Calculated properties

thortveitite-type In2Ge2O7 (C2/m), at 5 GPa
functional: SevenNet-l3i5 (machine-learned potential)
V/N: 13.0 Å^3/atom
experiment: In2Ge2O7 (C2/m) at ambient pressure: volume 12.73 Å³/atom (300 K, diffraction)

Hf3V2Al3 (#193)
functional: MACE-MPA-0 (machine-learned potential)
V/N: 17.4 Å^3/atom

TaTiWMo (Pmmn), +3% uniaxial strain along [100]
functional: EAM (force field)
V/N: 16.9 Å^3/atom

sodium chloride (NaCl)
functional: DFT-PBE
V/N: 23.2 Å^3/atom
experiment: volume 22.43 Å³/atom (diffraction)

eta-Cu2In (P63/mmc), at 10 GPa
functional: MACE-MPA-0 (machine-learned potential)
V/N: 14.3 Å^3/atom

TiSiC2 (#156)
functional: RPBE
V/N: 12.0 Å^3/atom

BaSrNb2O6 (#123), at 5 GPa
functional: SevenNet-0 (machine-learned potential)
V/N: 13.6 Å^3/atom

rocksalt hafnium nitride (#225)
functional: DFT (LDA)
V/N: 11.1 Å^3/atom
experiment: volume 11.53 Å³/atom (diffraction)